Calculated properties

YAsO₄ [I4₁/amd, #141] by r2SCAN -> atomic volume 11.0 A^3/atom [expt.: volume 12.40 Å³/atom (diffraction)]
Ti₃Si [Pm-3n, #223] by PBEsol -> atomic volume 15.1 A^3/atom
Hf₃TiC₂S₂ [P-3m1, #164], under biaxial strain of +2.4% in the (0001) plane by PBEsol -> atomic volume 14.3 A^3/atom
cubic Sc₃In by r2SCAN -> atomic volume 23.2 A^3/atom [expt.: Sc3In (P63/mmc): volume 23.13 Å³/atom (diffraction)]
VMoGe3As [Cm] by MACE-MPA-0 (machine-learned potential) -> atomic volume 15.3 A^3/atom
Ru₆CoRh [Pm-3, #200] by SevenNet-l3i5 (machine-learned potential) -> atomic volume 13.7 A^3/atom
alpha-AgGaO2 [R-3m], +1.5% biaxial strain in the (0001) plane by PBEsol -> atomic volume 12.2 A^3/atom [expt.: unstrained AgGaO2 (Pna21): volume 13.59 Å³/atom (293 K, diffraction)]
SbGaCl₆ [R-3, #148] by PBEsol -> atomic volume 24.0 A^3/atom [expt.: SbGaCl6 (P21/c): volume 29.48 Å³/atom (diffraction)]